First-principles data

Formula & Space group & System & experiment & Theory & Remark & Result \\
\hline
ZrSiC2 & R3m, rhombohedral & - & - & PET-OMat-S (machine-learned potential) & - & C44 23.05 GPa; Poisson's ratio (Voigt–Reuss–Hill average) 0.341; vL (polycrystal) 7.165 km s⁻¹; polycrystalline shear wave velocity 3.521 km s⁻¹; Debye characteristic temperature from elastic data 493.6 K \\
Co2AgPd & P2/m & +0.5% uniaxial strain along [001] & - & PBEsol & - & unit-cell edge length a 4.579 Å; b-axis length 2.650 Å; length of lattice vector c 4.627 Å; density ρ 10.44 g/cm^3; average nearest-neighbor distance 2.645 Å; minimum first-shell coordination distance d_min of Ag 2.645 Å \\
D023 HfAl3 & I4/mmm & at 2.5 GPa & HfAl3 (I4/mmm) at ambient pressure: melting point 1863 K (assessed phase diagram) & r2SCAN & - & mean density of states in a window of roughly ±0.2 eV centred on EF 0.269 states/eV per atom; melting temperature Tm 1946 K \\
scandium orthotantalate (ScTaO4) & Pc, monoclinic & (010) in-plane biaxial strain of +1% & - & PBEsol & - & volume 10.9 A^3/atom \\
AlGaO3 & R-3, rhombohedral & - & - & MACE-MPA-0+D3(BJ) (machine-learned potential) & - & volume 9.2 A^3/atom \\
Sr2CuWO6 & I4/m & - & - & AM05 & doubtful & mean density of states in a window of roughly ±0.2 eV centred on EF 0.168 states/eV per atom; spin polarization near the Fermi level 13.13 % \\
FeRuAl2O6 & R3, rhombohedral & - & - & PET-OMat-S (machine-learned potential) & - & G_Hill 89.32 GPa; Young's modulus E in the Hill approximation 229.9 GPa; C11 327.7 GPa; C12 143.6 GPa; C13 106.6 GPa; C33 266.5 GPa \\
zinc-blende Si0.5Ge0.5 & - & under biaxial strain of +1.5% in the (001) plane, other dimensions fixed & - & PBEsol & - & calculated direct band gap 1.268 eV \\
terbium orthovanadate (TbVO4) & I41/amd, tetragonal & - & a = 7.177, c = 6.326 Å (powder) & PBE+U & - & unit-cell edge length a 7.239 Å; length of lattice vector c 6.370 Å \\
RuLaKO4 & I4mm, tetragonal & (001) in-plane biaxial strain of +3% & - & revPBE & - & total DOS at the Fermi energy 0.823 states/eV per atom; E_strained − E_unstrained 18.52 meV atom⁻¹; average in-plane stress (tensile positive) 6.188 GPa \\
MoSiAs & P4/nmm, tetragonal & - & - & BLYP & - & calculated energy gap 0.00 eV \\
NbScS4 & I-4, tetragonal & - & - & PBEsol & without LO-TO splitting & highest optical phonon frequency at Γ 419 cm⁻¹ \\